Formula	Symmetry	System	Functional	Remark	Computed bandgap energy [eV]	experiment
S1 Se3 Si1 Sn1	P3m1	at the lattice parameters of SnGeSSe3	BEEF-vdW	-	0.63	-
Ba2 O6 Pb1 Zr1	Fm-3m	-	HSE06	-	3.85	-
MAX-phase Ti2CGe	-	+1.5% (10-10) biaxial strain, out-of-plane dimension fixed	HSE03	-	0.00	unstrained Ti2CGe (P63/mmc): band gap = 0 eV (a metal, no gap)
Hf1 W1 Zn4	F-43m	-	HSE06	-	0.00	-
Ga1 La1 O1 Te2	Pca21	-	HSE06	-	1.34	-
As1 Au1 Sr2	R-3m	-	PBEsol0	-	1.09	-
Mo1 N1	P63/mmc	biaxial ε∥ = +2.4%, (10-10) plane	rMS-RPBEl	-	0.00	unstrained Mo1 N1 (P63mc): band gap = 0 eV (a metal, no gap)
Cu1 N2 P1	I-42d	under uniaxial strain of +2.25% in the [110] direction, other dimensions fixed	HSE06	-	3.33	-
Ca2 Ga3 Sr1	P4/mmm	-	r2SCAN	-	0.00	-
GdMnCo4	F-43m	-	OFR2	not the ground state	0.00	-
In3GaN4	I-42m	+3% biaxial strain in the (001) plane	HSE06	-	0.76	-
IrNiCu4	P4/mmm	-	PBEsol+SOC	-	0.00	-
As1 Bi1 Ca1 Mg1 Sr1	Cmc21	at the lattice parameters of SrCaMgAsSb	HSE06	-	1.42	-
C1 N1	Pnnm	biaxial ε∥ = -4.5%, (010) plane	TPSS	-	4.43	-
RbClF	I4/mmm	-	DD-r2SCANH+SOC	-	6.90	-
Ag1 H6 K2 Rh1	P-3m1	at the lattice parameters of Rb2AgRhH6	HISS	-	3.66	-
Al1 Pd3	P4/mbm	-	HSE12s	-	0.00	-
PdIrGe	P63mc	-	r2SCAN+D3(BJ)-ATM	-	0.00	-
Ca1 La2 Pd3	P4/mmm	-	HISS	-	0.00	-
HP3-SiS2	-	-	r2SCAN	-	3.55	-
BeZnGe2As4	I-4	-	revPBE0	-	2.00	-
Ga1 Si1 Zr6	Pm-3	at the lattice parameters of Nb6GaSi	SG4	-	0.00	-
V6RuMo	Amm2	-	HSE06	-	0.00	-
Au2 Fe1 Sb1	I4/mmm	-	WC	not the ground state	0.00	-